PET-MAD-S 1.6 (machine-learned potential) predicts that AlGaSe3 (Pmm2) (superlattice with a 2 + 2 repeat) has a cell volume per atom of 25.3 Å³ per atom. DFT-LDA gives MgVIrZn (F-43m) a cell volume per atom of 13.7 Å³ per atom. r2SCAN meta-GGA predicts that RhSiS (P2_1/c) has a cell volume per atom of 15.6 Å³ per atom. DFT (PBEsol) gives Cr2B (dichromium boride) (I4/mcm) a cell volume per atom of 9.1 Å³ per atom. As measured, it has a volume of 9.67 Å³/atom (diffraction). r2SCAN+SOC predicts that VGe2 (vanadium digermanide) (I4/mmm) has a cell volume per atom of 14.5 Å³ per atom. DFT (PBEsol) predicts that Zn4SeTe3 (R3m) has a cell volume per atom of 26.5 Å³ per atom. r2SCAN meta-GGA predicts that MgAlY6C2 (P4/mmm) (1 + 1 superlattice) has a cell volume per atom of 24.1 Å³ per atom. r2SCAN+D3(BJ)-ATM gives YLuLa6O2 (P4/mmm) (superlattice with a 1 + 1 repeat) a cell volume per atom of 27.4 Å³ per atom. r2SCAN+D3(BJ) gives ordered Ti2Al0.5Ga0.5O (P-6m2) (superlattice with a 1 + 1 repeat) a cell volume per atom of 12.5 Å³ per atom. HSE06 hybrid DFT predicts that CsAuSe (Cmcm) has a cell volume per atom of 38.4 Å³ per atom. In experiments on it, the volume is 35.34 Å³/atom (diffraction). r2SCAN meta-GGA predicts that TaNbPt (Fmmm) has a cell volume per atom of 17.6 Å³ per atom. r2SCAN+rVV10 gives Cs2MnCdBr6 (P-6m2) (2 + 2 superlattice) (remark: not the ground state) a cell volume per atom of 32.7 Å³ per atom. r2SCAN meta-GGA gives SrLiCuO2 (P-4m2) (superlattice with a 2 + 2 repeat) a cell volume per atom of 14.2 Å³ per atom. mBEEF gives Cr3Si (Pm-3n) a cell volume per atom of 10.9 Å³ per atom. Experimentally, it has a volume of 11.81 Å³/atom (diffraction). DFT-LDA gives NiGe2 (nickel digermanide) (Fm-3m) a cell volume per atom of 14.7 Å³ per atom. MACE-MPA-0 (machine-learned potential) predicts that ZrCuGa (P63/mmc) has a cell volume per atom of 16.6 Å³ per atom. r2SCAN meta-GGA gives alpha-cristobalite GeO2 (P41212) a cell volume per atom of 14.7 Å³ per atom. When GeO2 (P42/mnm) is measured, the volume is 9.26 Å³/atom (diffraction). DFT (PBEsol) gives ordered RbZnAs0.5P0.5 (P-3m1) (superlattice with a 2 + 2 repeat) a cell volume per atom of 26.7 Å³ per atom. PET-OMAD-S (machine-learned potential) predicts that Al2SeS (Cmmm) (1 + 1 superlattice) has a cell volume per atom of 18.4 Å³ per atom. HSE06 hybrid DFT predicts that ordered AgAl0.5Ga0.5O2 (R-3m) (superlattice with a 2 + 2 repeat) has a cell volume per atom of 11.5 Å³ per atom. DFT (PBEsol) predicts that CaFeRuNi3 (P6/mmm) (superlattice with a 2 + 2 repeat) has a cell volume per atom of 14.0 Å³ per atom. PET-MAD-S 1.6 (machine-learned potential) gives HfLi2AgAuHg (Pc) (superlattice with a 2 + 2 repeat) a cell volume per atom of 17.9 Å³ per atom. WC predicts that ordered Zn0.5Cd0.5S0.5Se0.25Te0.25 (C2) (superlattice with a 1 + 1 repeat) has a cell volume per atom of 24.5 Å³ per atom. DFT (PBEsol) predicts that rutile vanadium dioxide has a cell volume per atom of 9.6 Å³ per atom. Measurements on VO2 (P42/mnm) find a volume of 9.77 Å³/atom (diffraction).